Simulation summary

| compound | symmetry | system | functional | remark | result | experimental value |
|---|---|---|---|---|---|---|
| cubic Laves phase Mo₂Zr | - | +2.4% (001) biaxial strain, out-of-plane dimension fixed | GGA-PBEsol | - | density of electronic states g(E) within roughly 0.2 eV on either side of the Fermi level 0.572 states/eV per atom; Drude ħω_p (rms average over x, y and z) 4.876 eV; in-plane Drude plasma frequency 4.907 eV; ħω_p,c 4.814 eV; direction-averaged ρλ 12.14 10⁻¹⁶ Ω m²; bulk resistivity × MFP, basal plane 12.04 10⁻¹⁶ Ω m² | - |
| Re | Fm-3m | - | SevenNet-l3i5 (machine-learned potential) | - | shear modulus (VRH average) 96.86 GPa; Hill-averaged Young's modulus 267.1 GPa; C11 455.1 GPa; C12 324.6 GPa; C44 126.2 GPa; Voigt-Reuss-Hill Poisson ratio ν_VRH 0.379 | Re (P63/mmc): shear modulus = 178.6 GPa; Re (hcp, P63/mmc): Young's modulus = 461 GPa, Poisson's ratio = 0.26 |
| zinc-blende ZnS | F-43m | -1.5% biaxial strain in the (001) plane | GGA-PBEsol | - | lowest ω_opt(Γ) (< 0 if imaginary) 284.8 cm⁻¹; average lattice thermal conductivity at 300 K 46.02 W/m-K; lattice thermal conductivity perpendicular to the c axis at 300 K 45.06 W/m-K; c-axis phonon thermal conductivity κ_ph at T = 300 K 47.93 W/m-K; average κ_L at 300 K (isotopically pure) 54.05 W/m-K | ZnS (cubic, F-43m): thermal conductivity = 27 W/(m K) (single crystal, undoped); unstrained ZnS (F-43m): thermal conductivity = 27.2 W/(m K) (298 K, multispectral-grade CVD), thermal conductivity = 27 W/(m K) (300 K) |
| NbTiCAs | P4/mmm, No. 123 | - | r2SCAN+D3(BJ) | - | heat of formation -0.34 eV per atom | - |
| layered LCO | - | +1.5% (0001) biaxial strain, out-of-plane dimension fixed | PET-OMAD-S (machine-learned potential) | - | lowest ω_opt(Γ) (< 0 if imaginary) 222.6 cm⁻¹ | - |
| NiCuAl3 | P3m1 | - | r²SCAN | - | C33 303.4 GPa; C44 92.17 GPa; Drude ħω_p (rms average over x, y and z) 5.647 eV; in-plane Drude plasma frequency 5.939 eV; ħω_p,c 5.014 eV; direction-averaged ρλ 14.84 10⁻¹⁶ Ω m² | - |
| InAg2Sb | P-6m2 | - | optB88-vdW | - | atomic volume 24.6 Å3/atom | - |
| δ′-dititanium nitride | - | - | GGA-PBEsol | - | atomic volume 12.3 Å3/atom | volume = 12.58 Å³/atom (diffraction) |
| ordered Ga₀.₅In₀.₅N | P4̄m2, No. 115 | - | GGA-PBEsol | - | elastic-constant Debye temperature T_D 468.5 K | - |
| TaTiCN | P4/mmm, No. 123 | - | r²SCAN | doubtful: it includes the strain energy of another functional's geometry | heat of formation -1.21 eV per atom | - |
| molybdenum monoboride (MoB) | P6̄m2, No. 187 | - | PET-OMAD-S (machine-learned potential) | - | atomic volume 11.1 Å3/atom | MoB (I41/amd): volume = 10.23 Å³/atom (diffraction) |
| BeZnS2 | P-4m2 | - | MACE-MPA-0 (machine-learned potential) | - | heat of formation -0.91 eV per atom | - |